Simulation summary

Q: What does PBEsol give for wurtzite gallium monoarsenide?
A: The calculated largest eigenvalue gap in the neighborhood of the Fermi level is 0.438 eV and the calculated energy separation between the highest filled and lowest empty states is 0.438 eV.
Experiment gives GaAs (phase not stated) a band gap of 1.43 eV (near room temperature).

Q: What does PBE give for a neutral In vacancy in spinel MgIn2O4 [Fd-3m] (28-atom cell)?
A: The calculated largest eigenvalue gap in the neighborhood of the Fermi level is 1.538 eV and the calculated energy separation between the highest filled and lowest empty states is 0.000 eV.

Q: What does LDA give for CrPS$_{4}$ (chromium phosphorus tetrasulfide) [C2/m]?
A: The calculated largest eigenvalue gap in the neighborhood of the Fermi level is 0.542 eV and the calculated energy separation between the highest filled and lowest empty states is 0.542 eV.
In the lab, it shows an optical gap of 1.4 eV (optical absorption edge).

Q: What does r2SCAN give for lead at the gallium position (site 1 of 3) in Ga$_{3}$InN$_{4}$ [P3m1] (site fraction 1/12)?
A: The calculated largest eigenvalue gap in the neighborhood of the Fermi level is 0.655 eV and the calculated energy separation between the highest filled and lowest empty states is 0.000 eV.
In the lab, In0.25Ga0.75N (alloy, wurtzite, P63mc) shows a band gap of 2.71 eV (film, spectroscopic ellipsometry).

Q: What does PBEsol give for carbon at the nitrogen position (site 1 of 3) in B$_{3}$In$_{2}$N$_{5}$ [Imm2] (10% C substitution)?
A: The calculated largest eigenvalue gap in the neighborhood of the Fermi level is 1.355 eV and the calculated energy separation between the highest filled and lowest empty states is 0.000 eV.

Q: What does PBEsol+D3(BJ) give for a neutral native mercury interstitial in Cd$_{2}$HgS$_{2}$Se [Cm] (36-atom simulation cell)?
A: The calculated largest eigenvalue gap in the neighborhood of the Fermi level is 0.424 eV and the calculated energy separation between the highest filled and lowest empty states is 0.424 eV.

Q: What does r2SCAN give for nitrogen at the oxygen position (next to 2 Ge and 1 Si) in GeO$_{4}$Si [Cmmm] (site fraction 1/16)?
A: The calculated largest eigenvalue gap in the neighborhood of the Fermi level is 2.184 eV and the calculated energy separation between the highest filled and lowest empty states is 1.551 eV.

Task: estimate the PBE result for a neutral platinum monovacancy (next to 2 S and 4 Se) in a sheet of Pt$_{3}$SSe$_{5}$ (27-atom simulation cell).
Answer: calculated largest eigenvalue gap in the neighborhood of the Fermi level 0.336 eV and calculated energy separation between the highest filled and lowest empty states 0.336 eV

Q: What does r²SCAN+D3(BJ) give for As$_{2}$S$_{3}$ (arsenious sulfide) [C2/m]?
A: The calculated largest eigenvalue gap in the neighborhood of the Fermi level is 0.974 eV and the calculated energy separation between the highest filled and lowest empty states is 0.974 eV.
In experiments on As2S3 (phase not stated), the band gap is 2.6 eV.

Q: What does revPBE+D3(BJ) give for MgO$_{4}$Zn$_{3}$ [P3m1]?
A: The calculated largest eigenvalue gap in the neighborhood of the Fermi level is 1.217 eV and the calculated energy separation between the highest filled and lowest empty states is 1.217 eV.
As measured, MgO4Zn3 (alloy, P63mc) has a band gap of 3.83 eV (film, optical absorption).

Task: estimate the r²SCAN+D3(BJ) result for oxygen at the nitrogen position (next to 3 In and 1 Sc) in AlGa$_{2}$In$_{2}$N$_{6}$Sc [Cm] (site fraction 1/18).
Answer: calculated largest eigenvalue gap in the neighborhood of the Fermi level 1.562 eV and calculated energy separation between the highest filled and lowest empty states 0.000 eV

Task: estimate the LDA result for a neutral silicon antisite on the germanium site (next to 2 Ge and 2 Si) in Ge$_{5}$Si [Imm2] (biaxial ε$_{∥}$ = -0.75% on (001), 54 atoms/cell).
Answer: calculated largest eigenvalue gap in the neighborhood of the Fermi level 0.362 eV and calculated energy separation between the highest filled and lowest empty states 0.362 eV

Q: What does HSE06+D3(BJ) give for a neutral tin monovacancy (site 2 of 2) in CdMgO$_{6}$Sn$_{2}$ [Cm] (30-atom simulation cell) (remark: doubtful)?
A: The calculated largest eigenvalue gap in the neighborhood of the Fermi level is 0.784 eV.

Task: estimate the PBEsol result for copper at the zinc position (site 2 of 4) in MgO$_{3}$Zn$_{2}$ [Cm] (site fraction 1/12).
Answer: calculated largest eigenvalue gap in the neighborhood of the Fermi level 0.737 eV and calculated energy separation between the highest filled and lowest empty states 0.000 eV
Experimentally, MgO3Zn2 (alloy, P63mc) has a band gap of 3.99 eV (film, optical transmission).

Task: estimate the PBE0 result for aluminum at the magnesium position (next to 6 Se) in Mg$_{3}$SSe$_{2}$ [P$\bar{3}$m1] (16.7% Al substitution) (remark: doubtful: the moment doesn't fit the electron count, so bands are partly filled on this k-mesh).
Answer: calculated largest eigenvalue gap in the neighborhood of the Fermi level 1.041 eV, calculated energy separation between the highest filled and lowest empty states 0.000 eV, M$_{tot}$ per cell 0.500 Bohr magnetons and largest single-site spin moment (m$_{max}$) 0.144 Bohr magnetons

Q: What does PBEsol give for GeSi4C5 [Imm2]?
A: The calculated largest eigenvalue gap in the neighborhood of the Fermi level is 1.238 eV and the calculated energy separation between the highest filled and lowest empty states is 1.238 eV.

Task: estimate the r²SCAN0 result for Al$_{2}$InN$_{4}$Sc [P3m1].
Answer: calculated largest eigenvalue gap in the neighborhood of the Fermi level 3.882 eV and calculated energy separation between the highest filled and lowest empty states 3.882 eV

Q: What does r²SCAN+D3(BJ)-ATM give for bromine at the tellurium position in SbScSe$_{2}$Te [R3m] (site fraction 1/7)?
A: The calculated largest eigenvalue gap in the neighborhood of the Fermi level is 0.628 eV and the calculated energy separation between the highest filled and lowest empty states is 0.000 eV.

Q: What does SCAN give for a neutral Sb-on-As antisite in BiSbAs2O10 [P-1] (28-atom cell)?
A: The calculated largest eigenvalue gap in the neighborhood of the Fermi level is 1.310 eV and the calculated energy separation between the highest filled and lowest empty states is 1.310 eV.

Q: What does PBEsol give for Ca$_{6}$MnN$_{5}$ [P6$_{3}$/mcm]?
A: The calculated largest eigenvalue gap in the neighborhood of the Fermi level is 0.738 eV and the calculated energy separation between the highest filled and lowest empty states is 0.738 eV.

Task: estimate the HSE06@PBE result for B1 potassium iodide.
Answer: calculated largest eigenvalue gap in the neighborhood of the Fermi level 4.837 eV and calculated energy separation between the highest filled and lowest empty states 4.837 eV
As measured, it has a band gap of 6.3 eV.

Task: estimate the HSE06@PBE result for a neutral fluorine monovacancy (site 1 of 3) in F$_{6}$KMg$_{2}$Rb [P4/mmm] (30-atom simulation cell).
Answer: calculated largest eigenvalue gap in the neighborhood of the Fermi level 6.402 eV, calculated energy separation between the highest filled and lowest empty states 1.416 eV, M$_{tot}$ per cell 1 Bohr magnetons and largest single-site spin moment (m$_{max}$) 0.040 Bohr magnetons

Q: What does mBJ give for InGaZnO$_{4}$ (indium gallium zinc oxide) [R3m]?
A: The calculated largest eigenvalue gap in the neighborhood of the Fermi level is 2.865 eV and the calculated energy separation between the highest filled and lowest empty states is 2.865 eV.
Experimentally, InGaZnO4 (R-3m) has a band gap of 3.27 eV (powder, optical gap).

Task: estimate the HSE06@PBE result for a neutral carbon antisite on the zirconium site in C$_{2}$SiZr [R3m] (+3.6% biaxial strain in the (0001) plane of the ordered structure, 28-atom supercell) (remark: doubtful).
Answer: calculated largest eigenvalue gap in the neighborhood of the Fermi level 0.884 eV

Task: estimate the PBEsol0 result for Br substituting for S (site 4 of 4) in WMo3S8 [P-6m2] (1 in 24) (remark: doubtful).
Answer: calculated largest eigenvalue gap in the neighborhood of the Fermi level 0.878 eV, M$_{tot}$ per cell 0.500 Bohr magnetons and largest single-site spin moment (m$_{max}$) 0.068 Bohr magnetons

Q: What does PBEsol give for cadmium at the aluminum position (site 1 of 4) in Al$_{4}$As$_{5}$Ga [Cm] (12.5% Cd substitution)?
A: The calculated largest eigenvalue gap in the neighborhood of the Fermi level is 1.147 eV and the calculated energy separation between the highest filled and lowest empty states is 0.000 eV.

Task: estimate the PBE0 result for H$_{4}$N$_{2}$SeZn [P2$_{1}$].
Answer: calculated largest eigenvalue gap in the neighborhood of the Fermi level 4.384 eV and calculated energy separation between the highest filled and lowest empty states 4.384 eV

Q: What does LDA give for a neutral germanium antisite on the silicon site (site 3 of 4) in Ge$_{3}$Si$_{2}$Sn [Cm] (36-atom simulation cell)?
A: The calculated largest eigenvalue gap in the neighborhood of the Fermi level is 0.223 eV and the calculated energy separation between the highest filled and lowest empty states is 0.223 eV.

Task: estimate the LDA result for MgSnO2 [Pm].
Answer: calculated largest eigenvalue gap in the neighborhood of the Fermi level 1.393 eV and calculated energy separation between the highest filled and lowest empty states 1.393 eV

Task: estimate the PBEsol+D3 result for chlorine at the oxygen position (site 2 of 2) in Au$_{4}$CaO$_{8}$Sr [I$\bar{4}$] (6.25% Cl substitution) (remark: doubtful: the moment doesn't fit the electron count, so bands are partly filled on this k-mesh).
Answer: calculated largest eigenvalue gap in the neighborhood of the Fermi level 1.097 eV and calculated energy separation between the highest filled and lowest empty states 0.000 eV

Task: estimate the AM05 result for a neutral phosphorus monovacancy in AsGaInP [R3m] (28-atom simulation cell).
Answer: calculated largest eigenvalue gap in the neighborhood of the Fermi level 0.774 eV and calculated energy separation between the highest filled and lowest empty states 0.000 eV

Task: estimate the r²SCAN+rVV10 result for nitrogen at the oxygen position (site 4 of 4) in GeO$_{8}$Si$_{3}$ [P2/m] (12.5% N substitution).
Answer: calculated largest eigenvalue gap in the neighborhood of the Fermi level 1.823 eV and calculated energy separation between the highest filled and lowest empty states 1.420 eV